In₄Al₃As₄Sb₃ [#44]; r2SCAN; a-axis lattice constant 4.326 Å; lattice parameter b 4.339 Å; unit cell dimension c 42.87 Å
FrNa₂AsS₄ [#121], P dopant on a S site, 1/16 substitution; PBEsol; substitution energy 2.41 eV
TiNb2C2 [C2/c]; WC; DOS within ~0.2 eV of EF 0.606 states/eV per atom
Heusler ZrAu2In [Fm-3m], neutral Au-on-Zr antisite, 32-atom cell; r2SCAN; average outward relaxation of the first-neighbor shell around the defect 0.041 Å; max. displacement of host atoms 0.075 Å
InGa₃AlP₅ [#44], As dopant on a P site (site 3 of 5), 20% As doping; HSE06; a-axis lattice constant 3.957 Å; lattice parameter b 3.947 Å; unit cell dimension c 28.05 Å; ⟨dNN⟩ (dopant site, 4-fold coordination) 2.510 Å; relative change in volume per atom 2.234 %
Mn₃Ga, (10-10) slab, ≈9-Å-thick layer; r2SCAN (remark: not the ground state; doubtful); vacuum work function 4.57 eV
ordered PbS₀.₇₅Se₀.₂₅ [#2]; LDA; computed width of the largest electronic gap close to EF 0.235 eV; computed energy gap between occupied and unoccupied states 0.235 eV
β-magnesium molybdate [#12], Ti dopant on a Mo site (site 1 of 2), 1/4 substitution; DD-RSH-CAM (remark: doubtful); computed width of the largest electronic gap close to EF 5.495 eV; vs experiment: MgMoO4 (C2/m): optical gap 4.97 eV (the energy at which the edge's Urbach tails converge, from 100 to 500 K, by optical absorption, on a single crystal)
L21 TiCu₂Al, Mg dopant on an Al site, 1/8 substitution; SevenNet-0 (machine-learned potential); substitution energy 0.80 eV
Cd₃Zn₂Se₂Te₃ [#160]; HSE06; cell volume per atom 30.2 A^3/atom
La2BiSbTe2 [P-4m2], neutral Te interstitial, 24-atom cell, from the pure elements; r2SCAN+D3(BJ)-ATM (remark: doubtful); defect formation energy 3.36 eV
In₈GaBi₂ [#71]; PET-OMAD-S (machine-learned potential); formation enthalpy 0.04 eV per atom
Pt₃Bi₂Se₂ [#199], Sn dopant on a Pt site, 1/12 substitution; PBEsol; DOS within ~0.4 eV of EF 0.310 states/eV per atom
K2HgSnSe4 [I-42m], Au substituting for Hg, 1 in 4; r2SCAN; substitution energy 1.42 eV
Hg₂SiTe₄ [#121]; PBEsol; computed width of the largest electronic gap close to EF 0.704 eV; computed energy gap between occupied and unoccupied states 0.704 eV
NiSb₂ (nickel diantimonide) [#205], (001) surface, 12.4 Å thick layer; HSE06; vacuum work function 4.00 eV
BaAu₄Bi [#216], Sr dopant on a Ba site, 25% Sr doping; r2SCAN; a-axis lattice constant 8.184 Å; ⟨dNN⟩ (dopant site, 16-fold coordination) 3.376 Å; relative change in volume per atom -1.108 %
In₆AlSb₇ [#44], neutral In monovacancy (site 3 of 3), 28-atom supercell, elemental reference states; r2SCAN; defect formation energy 2.85 eV
beta-silyl rubidium; PBEsol+D3(BJ); hole conductivity effective mass (directional harmonic mean) 1.001 m₀
ordered Ga₀.₅Al₀.₅N [#33]; HSE06; computed bandgap energy 4.41 eV
BaRh2F12 [P-1], sheet, 2 layers; r2SCAN+D3(BJ); electron affinity (EA) 8.57 eV
TlMnSbI₆ [#149]; PBEsol (remark: doubtful: two programs disagree under PBEsol); average electron effective mass 0.98 m₀
Nb5Se4 [I4/m], S substituting for Se, 1 in 12; SG4; substitution energy -0.43 eV
WMo₃Se₄Te₄ [#8], two-dimensional (2D) nanosheet, number of layers: 1; r2SCAN+D3(BJ)-ATM; energy of cleavage 0.35 J m⁻²